At the PBEsol level, rutile GeO2 (P42/mnm) (+0.75% uniaxial strain along [001]) (remark: without LO-TO splitting) shows a highest zone-center phonon of 816 cm⁻¹. Experiment gives unstrained GeO2 (rutile, P42/mnm) a highest zone-centre phonon of 870 cm⁻¹ (B2g Raman). According to PBEsol, FH2La (No. 191) (uniaxial strain ε = +1% along [11-20]) has a static dielectric constant of 14.8. According to r2SCAN, Ge2HfO8Ti (No. 12) ((010)-plane biaxial strain: +2%) has an electron effective mass of 0.53 electron masses. At the PBEsol level, a sheet of AgGaSSe shows a density of states within about 0.2 eV of the Fermi level of 0.682 states/eV per atom and a mean in-plane Young's modulus of the sheet of 22.56 N/m. According to PBE0@PBE, 3R-MoS2 (R3m) (-0.75% biaxial strain in the (0001) plane) has a calculated band gap of 1.92 eV. According to LAK, FH2In (No. 123) has a density of states within about 0.2 eV of the Fermi level of 0.046 states/eV per atom. At the vdW-DF-cx level, AlCu (No. 123) (+2.25% biaxial strain in (001), no Poisson relaxation) shows a lowest optical phonon at the zone centre (negative if imaginary) of 204.8 cm⁻¹. According to SevenNet-l3i5 (machine-learned potential), Ba2BiNbO6 (No. 123) has a shear modulus (Hill average) of 55.78 GPa, a Young's modulus (Hill average) of 142.3 GPa, an elastic constant C11 of 229.0 GPa, an elastic constant C12 of 51.22 GPa, an elastic constant C13 of 49.08 GPa and an elastic constant C33 of 197.0 GPa. At the MACE-MPA-0 (machine-learned potential) level, CrO9W2 (No. 164) shows a lowest optical phonon at the zone centre (negative if imaginary) of -338.3 cm⁻¹. According to GW (G0W0@PBE), rock-salt ClRb has a calculated smallest direct gap of 7.730 eV. Measurements on it find a band gap of 8.2 eV (NaCl type). According to HSE06@PBE, BN (No. 187) ((0001)-plane biaxial strain: +1.5%) has a calculated band gap of 5.54 eV. When unstrained BN (P-6m2) is measured, the optical gap is 6.04 eV (deep-UV cryogenic micro-photoluminescence of the exciton). At the PET-OMAD-S (machine-learned potential) level, BiHf2KO6 (No. 38) ((001)-plane biaxial strain: +4.5%) shows a volume of 14.7 Å³ per atom. At the GFN1-xTB (tight binding) level, Cu7Zn (No. 10) shows a volume of 14.7 Å³ per atom. According to r2SCAN, O2Si (No. 15) (uniaxial strain ε = -0.75% along [100]) has a lattice constant a of 8.866 Å, a lattice constant b of 4.867 Å, a lattice constant c of 8.715 Å, a density of 2.301 g/cm³, a mean distance to the nearest neighbour of 1.607 Å and a shortest distance from O to its first shell of neighbours of 1.602 Å. Experimentally, unstrained O2Si (γ-tridymite (orthorhombic)) has a density of 2.26 g/cm³ (293 K). According to PBE0, GeSnTe2 (No. 8) ((001)-plane biaxial strain: +2.25%) has a calculated smallest direct gap of 1.169 eV. At the PBE level, Al3Ni2Rh (No. 123) shows a resistivity times mean free path, ρλ (in the basal plane) of 10.30 10⁻¹⁶ Ω m², a resistivity times mean free path, ρλ (along c) of 9.850 10⁻¹⁶ Ω m², a Poisson's ratio (Hill average) of 0.296, a longitudinal speed of sound in a polycrystal of 6.477 km/s, a transverse speed of sound in a polycrystal of 3.485 km/s and an elastic Debye temperature of 497.7 K. At the PBEsol+D3 level, Al3As4In3P2 (No. 8) shows a hole mass (harmonic mean over directions) of 0.176 m_e. At the rev-vdW-DF2 level, PtSbSe3 (No. 12) shows a mean distance from the Se site to its first shell of neighbours of 2.790 Å. At the MACE-MPA-0 (machine-learned potential) level, AlGaIn2N4 (No. 6) ((010)-plane biaxial strain: +3%) shows an energy relative to the unstrained cell of 20.64 meV/atom and a mean in-plane stress, positive in tension of 8.121 GPa. At the PBEsol level, a two-dimensional structure of ClGePSn (in-plane εxx = εyy = +1.5%) shows an electron affinity of 4.43 eV. At the PBE level, hcp Ir shows a density of states within about 0.2 eV of the Fermi level of 1.151 states/eV per atom and a mean Fermi velocity of 5.393 10⁵ m/s. At the PBE+D3(BJ) level, SeTeW (No. 160) shows a volume of 22.0 Å³ per atom. At the PBE level, N8Si3Ti3 (No. 166) shows an electron effective mass of 0.64 electron masses. According to PET-OMat-S (machine-learned potential), LaNbO6Sr2 (No. 25) ((001)-plane biaxial strain: -3%) has an energy relative to the unstrained cell of 11.53 meV/atom and a mean in-plane stress, positive in tension of -3.562 GPa. According to PBEsol, BaHfO6SrZr (No. 47) (uniaxial strain ε = -0.5% along [001]) has a lattice constant a of 4.145 Å, a lattice constant b of 5.872 Å, a lattice constant c of 5.833 Å, a density of 6.910 g/cm³, a mean distance to the nearest neighbour of 2.236 Å and a shortest distance from O to its first shell of neighbours of 2.063 Å. At the PBEsol level, CdMg3S3Se (No. 156) (remark: without LO-TO splitting) shows a highest zone-center phonon of 384 cm⁻¹. According to PBEsol, AlLa2LuO6 (No. 12) (uniaxial strain ε = -3.6% along [010]) (remark: doubtful) has a hole mass (harmonic mean over directions) of 1.234 m_e. According to PBE+D3(BJ), Cd3Te4Zn (No. 215) has a volume of 32.9 Å³ per atom. At the PBEsol level, HfTa3Si4 (Pmm2) shows a formation energy of -0.36 eV per atom. At the PBEsol level, Al8MoTa2Ti (No. 44) shows a density of 6.437 g/cm³, a mean distance to the nearest neighbour of 2.680 Å, a lattice constant a of 3.871 Å, a lattice constant b of 3.949 Å, a lattice constant c of 24.35 Å and a mean distance from the Mo site to its 12 nearest neighbours of 2.810 Å. At the r²SCAN+D3(BJ) level, PtSe4Zr (No. 10) (external pressure of 0.5 GPa) shows a longest distance from Se to its first shell of neighbours of 2.683 Å and a change in volume of -1.510 %. According to PBEsol, Al2GaSb3 (No. 119) (uniaxial strain ε = +1% along [001]) has a volume of 29.2 Å³ per atom.